Formula & Symmetry & Functional & Remark & Result & expt. \\
\hline
Sr2NiFeO6 & I4/mmm & r2SCAN & - & formation energy -2.05 eV/atom & - \\
Pt4Lu3 & R-3 & PBE & - & density 15.66 g/cm³; energy above competing phases -15 meV/atom; cohesive energy 6.16 eV/atom; states at Fermi level 0.36 per eV per atom & - \\
TiNiBa2S4 & Fddd & PBE & - & density 4.30 g/cm³; energy above competing phases 55 meV/atom; cohesive energy 4.82 eV/atom & - \\
zinc metasilicate ilmenite & - & r2SCAN & - & density 5.24 g/cm³; energy above competing phases 115 meV/atom; cohesive energy 5.31 eV/atom & density = 5.253 g/cm³ (ilmenite, X-ray density, powder X-ray diffraction) \\
TcU2C2 & I4/mmm & r2SCAN & the crystal is unstable & energy given off in reacting with ice 3.91 eV per molecule & - \\
Cs3LiVS5 & C2/m & PBE & - & magnetic moment 0.00 μB/atom & - \\
cubic LAO & - & r2SCAN & - & volume 10.9 Å³/atom & volume = 11.08 Å³/atom (diffraction) \\
TiCrF6 & P-1 & r²SCAN+U & - & density 3.55 g/cm³; energy above competing phases -2 meV/atom & - \\